* stishovite (SiO₂) (P4₂/mnm, tetragonal): HSE06@PBE calculated Eg 7.23 eV; vs experiment: optical gap 8.75 eV (single crystal, 290 K, optical absorption threshold)
* Li₂TaSbO₆ (R3, rhombohedral): DFT (PBE) elastic stiffness coefficient c13 89.56 GPa, elastic stiffness coefficient c33 275.9 GPa, elastic stiffness coefficient c44 116.6 GPa, νH 0.202, isotropic aggregate VP 6.505 km s⁻¹, speed of sound (shear waves, polycrystal) 3.975 km s⁻¹
* Nb2Mo2O11 (R-3m): LDA+U (remark: doubtful) reciprocal of the direction-averaged inverse hole effective mass 2.122 m_0
* HfTiO₄ (P2₁/m, monoclinic): hybrid DFT (HSE06) calculated direct gap Eg,dir 5.098 eV
* Sr₂TiRuO₆ (P4/mmm, tetragonal), (001) biaxial strain, ε = +1.5%: PET-OMat-S (machine-learned potential) cell volume per atom 12.6 Å^3/atom
* GaNbC₂ (P6₃mc, hexagonal): PET-OMat-S (machine-learned potential) (remark: without LO-TO splitting) top zone-centre optical mode 762 cm-1
* LaB₂ (P6/mmm, hexagonal), (112̄0) biaxial strain, ε = -1.5%: DFT (PBE) cell volume per atom 13.7 Å^3/atom
* SnSi₅Ge₆ (P3m1, trigonal): SCAN calculated Eg 0.00 eV
* MgHgF₄ (Cmmm, orthorhombic), (100) biaxial strain, ε = +1.6%: DFT (PBE) average high-frequency dielectric constant 2.657
* SnSe₂ (I4̄2d, tetragonal): HSE06@PBE calculated Eg 2.08 eV; vs experiment: SnSe2 (phase not stated): band gap 1.0 eV (indirect, bulk)
* ZrNBr, sheet, -2% biaxial strain in its plane: DFT (PBEsol) electron affinity χ 4.49 eV
* MgZnSe₂ (R3̄m, rhombohedral): DFT (PBEsol) calculated direct gap Eg,dir 0.621 eV
* HfSiP₂Br₂ (Pm, monoclinic), under 0.5 GPa pressure: r2SCAN+D3(BJ) lattice parameter a 6.144 Å, b-axis lattice constant 3.595 Å, lattice parameter c 6.871 Å, theoretical density 4.688 g/cc, mean distance to the closest neighbouring atom 2.361 Å, d_avg (Br site to first-shell neighbours) 2.634 Å
* GaAlPSb (Pmm2, orthorhombic): r2SCAN+D3(BJ) reciprocal of the direction-averaged inverse hole effective mass 0.201 m_0
* α-FeSi₂, uniaxially strained by -1.5% along [100]: PET-OMat-S (machine-learned potential) lowest zone-center optical phonon frequency (negative if imaginary) 211.0 cm-1
* cubic CsCdCl₃ (Pm3̄m, cubic): r2SCAN0 calculated Eg 4.29 eV; vs experiment: CsCdCl3 (P63/mmc): optical gap 4.75 eV (optical absorption)
* BAlP₂ (P4̄m2, tetragonal), under +1.5% shear between [110] and [001]: HSE06@PBE calculated Eg 1.32 eV
* In₄GaBi₅ (R3m, rhombohedral), (0001) biaxial strain, ε = +0.75%: DFT (PBE) (remark: doubtful) DOS within ~0.2 eV of EF 0.137 states/eV per atom
* Ti₂Nb₂CN₃ (I4/mmm, tetragonal), under +2.4% shear between [110] and [001]: DFT (LDA) mean distance to the closest neighbouring atom 2.132 Å, min. Nb–1NN distance 2.144 Å, maximum distance from Nb to its first-shell neighbors 2.152 Å
* TiMoC₂ (P4/mmm, tetragonal), at the lattice parameters of TiZrC₂: DFT (r2SCAN) DOS within ~0.2 eV of EF 0.487 states/eV per atom, mean magnitude of the group velocity on the Fermi surface 5.476 10⁵ m/s, VRH shear modulus G 139.8 GPa, Young's modulus (Voigt–Reuss–Hill average) 325.4 GPa, elastic stiffness coefficient c11 357.1 GPa, elastic stiffness coefficient c12 45.14 GPa
* In₂GaAs₂Sb (Imm2, orthorhombic): PET-OMat-S (machine-learned potential) E_f -0.21 eV per atom
* Al₃Sn (C2/m, monoclinic): WC cell volume per atom 19.6 Å^3/atom
* Hf₂N₂S (P3̄m1, trigonal): DFT (PBEsol) elastic stiffness coefficient c13 104.2 GPa, elastic stiffness coefficient c33 281.5 GPa, elastic stiffness coefficient c44 103.4 GPa, νH 0.290, isotropic aggregate VP 5.475 km s⁻¹, speed of sound (shear waves, polycrystal) 2.976 km s⁻¹
* Si3As4 (P31c), -3.6% biaxial strain in the (0001) plane, other dimensions held: PET-MAD-S 1.6+D3(BJ) (machine-learned potential) (remark: without LO-TO splitting) top zone-centre optical mode 461 cm-1
* WMoS₃O (Amm2, orthorhombic): DFT (r2SCAN) DOS within ~0.4 eV of EF 0.534 states/eV per atom
* SnCuO₂ (P4mm, tetragonal): PBE+D3(BJ) theoretical density 5.870 g/cc, mean distance to the closest neighbouring atom 2.031 Å, lattice parameter a 3.850 Å, average of the 4 shortest interatomic distances from the Cu site 1.955 Å
* GeSiO4 (P-421m): TPSS E_f -2.20 eV per atom
* Ru₂Ir (P3̄m1, trigonal): vdW-DF-cx DOS within ~0.2 eV of EF 0.968 states/eV per atom, mean magnitude of the group velocity on the Fermi surface 5.832 10⁵ m/s
* CsCl-type CaHg (Pm-3m): DFT (PBE) lattice parameter a 3.802 Å, theoretical density 7.271 g/cc, mean distance to the closest neighbouring atom 3.293 Å; vs experiment: a = 3.75 Å (cubic)
* HfZrO₄ (P4̄m2, tetragonal), under biaxial strain of +3% in the (100) plane, other dimensions fixed: LAK E_strain 20.03 meV/atom, half-trace of the in-plane stress tensor (compression negative) 9.245 GPa
* Fe2ZrSi2 (I4/mmm), +1.2% biaxial strain in the (001) plane: rev-vdW-DF2 cell volume per atom 13.9 Å^3/atom
* Ru₃Co₂Ni (Cmmm, orthorhombic): PET-OMat-S (machine-learned potential) (remark: without LO-TO splitting) top zone-centre optical mode 240 cm-1